Computed values

formula, symmetry, case, theory, result, experiment
LaCu2, No. 191, -, PBE, volume per atom 21.0 Å3/atom, volume 20.81 Å³/atom (diffraction)
Ru2FeBi, Fm-3m, -, BLYP, magnetic moment 1.14 Bohr magnetons per atom, -
IrSn2, No. 225, pressurized to 3 GPa, LDA, lowest zone-centre optic mode frequency (negative when imaginary) 156.8 cm-1, -
GaAlP2, No. 156, pressurized to 4 GPa, PET-OMAD-S (machine-learned potential), volume per atom 19.4 Å3/atom, -
NaPb2O6I, No. 225, -, r²SCAN, calculated Eg 3.20 eV, -
B2 FeCo, -, -, r²SCAN, magnetic moment 2.39 Bohr magnetons per atom, saturation moment per atom 2.4 μB (nearly complete atomic order)
LaScAl2O6, I-42m, -, PBE, E_f -3.19 eV/atom, -
rhombohedral yttrium oxide fluoride, No. 166, initial space group R-3m, GW (G0W0@PBE), calculated minimum direct energy gap 7.122 eV, band gap 7.2 eV (powder)